DFT results

ordered Sn0.5Ge0.125Si0.375 in R3m, No. 160 | GFN1-xTB (tight binding) | lowest optical phonon frequency at Γ (imaginary shown as negative) 19.18 1/cm
TeO2 (tellurium dioxide) in Fdd2, No. 43, (001) in-plane biaxial strain of +2% | DFT-PBEsol | lowest optical phonon frequency at Γ (imaginary shown as negative) 135.8 1/cm | mean high-frequency relative permittivity 5.067 | long-wavelength index of refraction (isotropic average) 2.251 [experiment: unstrained TeO2 (P41212): refractive index = 2.26 (at 633 nm); unstrained TeO2 (alpha, tetragonal paratellurite, P41212): electronic permittivity = 5.38 (single crystal, along c, 300 K, FT-IR reflectance)]
Rb3InP2 in Ibam | DFT-PBEsol | lowest optical phonon frequency at Γ (imaginary shown as negative) 41.13 1/cm
yttrium scandium vanadium oxide (YScV2O8) in I-4, No. 82 | DFT-r2SCAN | lowest optical phonon frequency at Γ (imaginary shown as negative) 161.8 1/cm | mean high-frequency relative permittivity 5.059 | long-wavelength index of refraction (isotropic average) 2.249 | ne − no -0.127